Computed values

crystal & symmetry & case & theory & remark & calculated band gap [eV] & experiment \\
\hline
Zn2SnPbW2O12 & P-3, #147 & in the unit cell of Zn2SnGeW2O12 & r²SCAN & - & 2.09 & - \\
PtBiS & P2_13, #198 & - & HSE & - & 0.00 & - \\
Ag3CuSe2 & R32, #155 & -1% equibiaxial strain in (11-20) & HSE03 & - & 0.33 & - \\
C6H6N2OS2 & P2_1, #4 & P = 2 GPa & DD-PBE0 & - & 3.41 & - \\
Cr2S3 & R-3c, #167 & - & HSE & - & 0.95 & Cr2S3 (R-3): band gap 0.98 eV (powder, UV-Vis absorption) \\
Y4PdAu2Zn & R-3m & +2% uniaxial strain along [11-20] & HISS & - & 0.00 & - \\
InGa2B2Bi5 & R3m, #160 & - & HSE & - & 0.00 & - \\
Hg2Ge2SeO & P2_1/m, #11 & - & HSE & - & 0.38 & - \\
Na2La2SbCl5 & I4/mmm, #139 & P = 0.5 GPa & revPBE0 & - & 1.10 & - \\
YAlPAs & Cm, #8 & in the unit cell of SbAlPAs & HSE & - & 0.82 & - \\
Hf5Si2N3 & R-3m, #166 & in the unit cell of Hf5Al2N3 & GGA-PBEsol & - & 0.00 & - \\
Ag2CaSiS4 & Pmn2_1, #31 & - & HSE & - & 3.01 & - \\
KN3 & R-3m, #166 & - & GW (G0W0@HSE06) & - & 7.37 & - \\
Sc3Ga2Al3P8 & Cmm2, #35 & +1.6% equibiaxial strain in (001) & TPSS & - & 1.04 & - \\
CuGaCl4 & I-4, #82 & - & PBEsol+U & - & 2.81 & - \\
ZnSiO3 & Ibam & - & DD-r2SCANH & doubtful: a label or description may not fit the structure that was computed & 7.77 & - \\
AgAlSe2 & P4_2/m, #84 & - & LAK & - & 2.90 & AgAlSe2 (I-42d): band gap 2.55 eV \\
YAl2CNO & R-3m, #166 & in the unit cell of ScAl2CNO & GGA-PBEsol & doubtful: the gap is so narrow that the bands may be crossed or inverted & 0.03 & - \\
delafossite CuAlO2 & R-3m & - & r2SCAN0 & - & 4.49 & - \\
ordered Cd0.2Zn0.8Se0.6Te0.4 & Cm, #8 & - & mBJ & - & 1.91 & - \\
ZrZnInAl & Pmmm & - & HSE & - & 0.00 & - \\
ordered In0.75Ga0.25Se0.75S0.25 & R3m, #160 & - & PBE0 & - & 1.83 & - \\
TaNb2Ni2Al7 & Cm, #8 & P = 8 GPa & rMS-RPBEl & - & 0.00 & - \\
ScNi2Pt2Au & Imm2, #44 & +0.8% equibiaxial strain in (001) & OFR2 & - & 0.00 & - \\
CsCrTe2 & R3m, #160 & +0.5% equibiaxial strain in (0001) & HSE & - & 1.01 & - \\
Nb4Ni3 & P6/mmm, #191 & in the unit cell of Nb4Au3 & WC & - & 0.00 & - \\
CoCu2In3 & P-3m1 & - & HSE & - & 0.00 & - \\
IrPd5Si3 & I-4m2, #119 & - & r2SCAN+rVV10 & - & 0.00 & - \\
ScRhPtSn & I-4m2, #119 & +1.5% equibiaxial strain in (110) & vdW-DF-cx & - & 0.00 & - \\
rock-salt SrO & - & - & rev-vdW-DF2 & - & 3.24 & band gap 6.0 eV (NaCl type, approximate) \\
Bi2Si3O9 & P6_3/m, #176 & - & HSE06+D3 & - & 5.17 & - \\
ordered ZrPtSn0.25Ge0.25Si0.5 & Pm, #6 & uniaxial [001] strain of +2.4%, laterally clamped & PBE0-1/3 & - & 2.45 & - \\